Simulation summary

OsO2 (P42/mnm) | PBEsol | density of states within about 0.2 eV of the Fermi energy 0.473 states/eV per atom | isotropically averaged Drude plasma energy 3.432 eV | unscreened plasma energy in the basal plane 3.467 eV | ħω_p,c 3.361 eV | product of resistivity and electron mean free path, averaged over directions 15.46 10⁻¹⁶ Ω m² | ab-plane ρ × λ 15.20 10⁻¹⁶ Ω m²
cubic Laves phase SrPd₂ (Fd3̄m, cubic) | PBEsol | density of states within about 0.2 eV of the Fermi energy 0.487 states/eV per atom | Hill shear modulus 38.55 GPa | Young's modulus E in the Hill approximation 102.2 GPa | single-crystal elastic constant C11 136.8 GPa | single-crystal elastic constant C12 78.21 GPa | single-crystal elastic constant C44 46.35 GPa
CsCl-type LiAg (Pm3̄m, cubic) | LDA | density of states within about 0.2 eV of the Fermi energy 0.293 states/eV per atom
Sc₂Co (I4/mcm, tetragonal) | PBEsol | density of states within about 0.2 eV of the Fermi energy 1.223 states/eV per atom | isotropically averaged Drude plasma energy 3.117 eV | unscreened plasma energy in the basal plane 3.377 eV | ħω_p,c 2.520 eV | product of resistivity and electron mean free path, averaged over directions 13.11 10⁻¹⁶ Ω m² | ab-plane ρ × λ 11.17 10⁻¹⁶ Ω m²
SnSi₂ (I4̄m2, tetragonal), cell parameters taken from GeSi₂ | PBEsol | density of states within about 0.2 eV of the Fermi energy 0.041 states/eV per atom
TaTiC (P3m1, trigonal) | BLYP+SOC | density of states within about 0.2 eV of the Fermi energy 0.991 states/eV per atom | mean Fermi velocity ⟨v_F⟩ 2.555 10⁵ m/s
211 MAX phase vanadium aluminum carbide, P = 12 GPa | LDA | density of states within about 0.2 eV of the Fermi energy 0.501 states/eV per atom
B1 titanium monocarbide, ε_biax = -1.6% in the (001) plane | PBEsol | density of states within about 0.2 eV of the Fermi energy 0.147 states/eV per atom | isotropically averaged Drude plasma energy 3.656 eV | unscreened plasma energy in the basal plane 3.670 eV | ħω_p,c 3.628 eV | product of resistivity and electron mean free path, averaged over directions 22.96 10⁻¹⁶ Ω m² | ab-plane ρ × λ 23.04 10⁻¹⁶ Ω m²
MgCNi3 (Pm-3m), -1% biaxial strain in the (001) plane | PBEsol | density of states within about 0.2 eV of the Fermi energy 0.858 states/eV per atom | isotropically averaged Drude plasma energy 3.397 eV | unscreened plasma energy in the basal plane 3.408 eV | ħω_p,c 3.375 eV | product of resistivity and electron mean free path, averaged over directions 10.93 10⁻¹⁶ Ω m² | ab-plane ρ × λ 10.95 10⁻¹⁶ Ω m² [measured: unstrained MgCNi3 (Pm-3m): plasma energy 2.11 eV (polycrystal, 300 K, Drude-Lorentz fit to infrared conductivity)]
LaRh₂B₂C (I4/mmm, tetragonal) | r2SCAN | density of states within about 0.2 eV of the Fermi energy 0.331 states/eV per atom | isotropically averaged Drude plasma energy 4.435 eV | unscreened plasma energy in the basal plane 4.828 eV | ħω_p,c 3.518 eV | product of resistivity and electron mean free path, averaged over directions 14.65 10⁻¹⁶ Ω m² | ab-plane ρ × λ 12.59 10⁻¹⁶ Ω m²
Ta₂Mo₃ (R3̄m, rhombohedral) | r2SCAN | density of states within about 0.2 eV of the Fermi energy 0.440 states/eV per atom | Hill shear modulus 103.2 GPa | Young's modulus E in the Hill approximation 271.8 GPa | single-crystal elastic constant C11 381.5 GPa | single-crystal elastic constant C12 173.1 GPa | single-crystal elastic constant C13 196.0 GPa
Zr₃MoAl₂N₂ (P3m1, trigonal), cell parameters taken from Ti₃MoAl₂N₂ | LDA | density of states within about 0.2 eV of the Fermi energy 0.335 states/eV per atom
KSnP (P6₃/mmc, hexagonal) | PBEsol | density of states within about 0.2 eV of the Fermi energy 0.544 states/eV per atom
α-hafnium, P = 6 GPa | WC | density of states within about 0.2 eV of the Fermi energy 0.782 states/eV per atom | mean Fermi velocity ⟨v_F⟩ 3.481 10⁵ m/s
B2 MgLa (Pm-3m) | r2SCAN | density of states within about 0.2 eV of the Fermi energy 1.020 states/eV per atom | mean Fermi velocity ⟨v_F⟩ 3.468 10⁵ m/s | isotropically averaged Drude plasma energy 3.590 eV | product of resistivity and electron mean free path, averaged over directions 15.91 10⁻¹⁶ Ω m²
NaSnSi (P4/nmm), on the lattice of NaAlSi | PW91 | density of states within about 0.2 eV of the Fermi energy 0.417 states/eV per atom
PdBi (P63/mmc) | PBE | density of states within about 0.2 eV of the Fermi energy 0.491 states/eV per atom | mean Fermi velocity ⟨v_F⟩ 8.214 10⁵ m/s
niobium metal (Nb) (Im3̄m, cubic) | PBEsol | density of states within about 0.2 eV of the Fermi energy 1.478 states/eV per atom | mean Fermi velocity ⟨v_F⟩ 5.742 10⁵ m/s
BaPd₂P₂ (I4/mmm, tetragonal) | PBEsol | density of states within about 0.2 eV of the Fermi energy 0.399 states/eV per atom | Hill shear modulus 51.51 GPa | Young's modulus E in the Hill approximation 133.5 GPa | single-crystal elastic constant C11 165.8 GPa | single-crystal elastic constant C12 80.01 GPa | single-crystal elastic constant C13 79.87 GPa
CaF2-type PtGa₂, (110) in-plane biaxial strain of +2%, no out-of-plane cell relaxation | PBE | density of states within about 0.2 eV of the Fermi energy 0.462 states/eV per atom | mean Fermi velocity ⟨v_F⟩ 8.898 10⁵ m/s | average in-plane stress (σ_xx + σ_yy)/2 (tensile > 0) 4.187 GPa
A15 Nb₃Sb, P = 9 GPa | LDA (remark: doubtful) | density of states within about 0.2 eV of the Fermi energy 0.451 states/eV per atom
RuRh (P3̄m1, trigonal) | PBEsol | density of states within about 0.2 eV of the Fermi energy 0.993 states/eV per atom | mean Fermi velocity ⟨v_F⟩ 4.597 10⁵ m/s | isotropically averaged Drude plasma energy 7.527 eV | unscreened plasma energy in the basal plane 7.995 eV | ħω_p,c 6.491 eV | product of resistivity and electron mean free path, averaged over directions 4.968 10⁻¹⁶ Ω m²
IrRhPt₂ (P3m1, trigonal) | WC | density of states within about 0.2 eV of the Fermi energy 1.430 states/eV per atom | mean Fermi velocity ⟨v_F⟩ 3.494 10⁵ m/s
Pt (Fm-3m), -0.8% uniaxial strain along [110] | PW91 | density of states within about 0.2 eV of the Fermi energy 1.903 states/eV per atom | mean Fermi velocity ⟨v_F⟩ 4.023 10⁵ m/s | strain energy E_s 0.443 meV/atom | uniaxial stress (tension positive) -1.396 GPa